MgLa2Co2 (space group #65), collinear AFM, moments changing sign from one (001) plane to the next by DFT-PBEsol -> electronic density of states near the Fermi level (within about 0.4 eV) 1.095 states/eV per atom, maximum local spin moment 0.869 Bohr magnetons, energy relative to the ferromagnetically initialized state -2.01 meV per Co atom
Co6PtGe4 (space group #156), +3% biaxial strain parallel to (0001) by DFT-PBEsol -> electronic density of states near the Fermi level (within about 0.4 eV) 1.114 states/eV per atom, spin polarization near the Fermi level -39.08 %, maximum local spin moment 1.420 Bohr magnetons, E_strain 20.57 meV atom⁻¹, half-trace of the in-plane stress tensor (compression negative) 8.547 GPa
Cs2NiRhS4 (space group #13), -3% axial strain along [010] at fixed cross-section by DFT-PBEsol -> electronic density of states near the Fermi level (within about 0.4 eV) 0.418 states/eV per atom, spin polarization near the Fermi level 41.96 %, maximum local spin moment 0.575 Bohr magnetons, E_strain 7.717 meV atom⁻¹, stress along the uniaxial loading direction (positive for tension) -3.933 GPa
Ge2S2TeSe (space group #26) by SCAN+rVV10 -> electronic density of states near the Fermi level (within about 0.4 eV) 0.218 states/eV per atom
Au8InSn2 (space group #12) by HSE03 -> electronic density of states near the Fermi level (within about 0.4 eV) 0.288 states/eV per atom
Zr4Ti4CuAg3 (space group #8), +3% biaxial strain parallel to (010) by DFT-PBEsol -> electronic density of states near the Fermi level (within about 0.4 eV) 0.905 states/eV per atom, E_strain 13.40 meV atom⁻¹, half-trace of the in-plane stress tensor (compression negative) 3.760 GPa
V2Pd (space group #69) by BEEF-vdW -> electronic density of states near the Fermi level (within about 0.4 eV) 1.110 states/eV per atom
Sr2CuFeO3Se (space group #129) by vdW-DF-C09 -> electronic density of states near the Fermi level (within about 0.4 eV) 0.374 states/eV per atom, spin polarization near the Fermi level -64.07 %, maximum local spin moment 3.497 Bohr magnetons; vs experiment: ordered moment 4.07 μB (for Fe, 1.5 K, neutron powder diffraction)
CoNi2Sn8 (space group P-1) by DFT (r2SCAN) -> electronic density of states near the Fermi level (within about 0.4 eV) 0.443 states/eV per atom, Hill-averaged shear modulus GH 31.07 GPa, Young's modulus E in the Hill approximation 82.33 GPa, isotropic Poisson ratio (VRH) 0.325, longitudinal wave velocity of the polycrystalline aggregate 3.915 km/s, vt (polycrystal) 1.993 km/s
ZrMo3S2Te6 (space group #156), in the TiMo3S2Te6 lattice by rev-vdW-DF2 -> electronic density of states near the Fermi level (within about 0.4 eV) 0.431 states/eV per atom
sigma-Ta2Al, -1.2% biaxial strain parallel to (001) by DFT (r2SCAN) -> electronic density of states near the Fermi level (within about 0.4 eV) 0.563 states/eV per atom, E_strain 5.837 meV atom⁻¹, half-trace of the in-plane stress tensor (compression negative) -4.693 GPa
CoNi4Fe3 (space group I4/mmm), on the lattice of CoPt4Fe3 by rev-vdW-DF2 (remark: doubtful) -> electronic density of states near the Fermi level (within about 0.4 eV) 1.036 states/eV per atom, spin polarization near the Fermi level -65.42 %, maximum local spin moment 2.901 Bohr magnetons
TaTi3Si4C8 (space group R3m) by TM -> electronic density of states near the Fermi level (within about 0.4 eV) 0.173 states/eV per atom
Ta4CoCu3Al4 (space group #38), at 5 GPa by DFT (r2SCAN) -> electronic density of states near the Fermi level (within about 0.4 eV) 0.668 states/eV per atom
MnAuLi (space group I4mm), spins parallel by DFT-PBEsol -> electronic density of states near the Fermi level (within about 0.4 eV) 0.404 states/eV per atom, spin polarization near the Fermi level -31.08 %, maximum local spin moment 3.840 Bohr magnetons
Sc6Bi2SbTe3 (space group #12) by hybrid DFT (HSE06) -> electronic density of states near the Fermi level (within about 0.4 eV) 0.460 states/eV per atom